crystal  space group  case  method  remark  result  lab value
Li2GeO3  Cmc21  -0.5% biaxial strain in the (010) plane  PET-OMat-S+D3(BJ) (machine-learned potential)  -  energy relative to the unstrained structure 0.243 meV per atom; average in-plane stress (σxx + σyy)/2 (tensile > 0) -0.736 GPa  -
WSe2  -  sheet  GGA-PBEsol  without LO-TO splitting  maximum zone-center phonon frequency (no LO-TO splitting) 309 cm^-1  -
SnS2 (tin sulfide)  -  sheet, uniaxial strain of +1% parallel to the shortest primitive vector  r²SCAN+D3(BJ)  -  electron affinity 5.22 eV  -
YSc2N3 (yttrium scandium nitride)  P-3m1  uniaxial [1-100] strain of +1.6%  GGA-PBE  -  energy relative to the unstrained structure 3.168 meV per atom; tension-positive uniaxial stress 5.045 GPa  -
Cu2AlGaO4 (copper aluminum gallium oxide)  P-3m1  -  PBE+U  -  elastic stiffness coefficient c33 466.1 GPa; elastic stiffness coefficient c44 27.56 GPa; VRH Poisson's ratio 0.321; polycrystalline P-wave velocity 6.562 km/s; shear sound speed (polycrystalline) 3.369 km/s; Debye temperature (elastic) 507.0 K  -
Re2SSe3  P3m1  -  GGA-PBE  doubtful: it includes the strain energy of another functional's geometry  heat of formation -0.10 eV atom⁻¹  -
In2AlAs3  I-4m2  -  MACE-MPA-0 (machine-learned potential)  -  cell volume per atom 27.4 Å^3/atom  -
WMo  Cmmm  -  r²SCAN  -  cell volume per atom 15.8 Å^3/atom  -
BaSrTi2O6  Pmm2  +1.5% uniaxial strain along [100]  GGA-PBEsol  -  calculated smallest direct gap 2.076 eV  BaSrTi2O6 (alloy, Pm-3m): smallest direct gap = 3.96 eV (film, optical transmittance)
B2 MnZn  Pm-3m  -3.6% biaxial strain in the (001) plane, other dimensions held  GGA-PBE  -  mean nearest-neighbour distance 2.558 angstrom; min. Zn–1NN distance 2.558 angstrom; longest Zn–X distance (X = first-shell neighbor) 2.558 angstrom  -
Cu  Fm-3m  -  GGA-PBE  -  electronic DOS in a window of about ±0.2 eV centered on the Fermi energy 0.304 states/eV per atom; average electron speed at the Fermi level 10.90 10⁵ m/s; VRH shear modulus G 50.79 GPa; VRH-averaged elastic modulus E 135.9 GPa; VRH Poisson's ratio 0.338; polycrystalline P-wave velocity 4.849 km/s  shear modulus = 46 GPa (fcc), Young's modulus = 129.8 GPa (isotropic), Poisson's ratio = 0.35 (fcc), longitudinal speed of sound = 4759 m/s (293 K)
VNb2TaO8  Pm  +6.75% shear strain between [010] and [100]  WC  -  calculated band gap 0.00 eV  -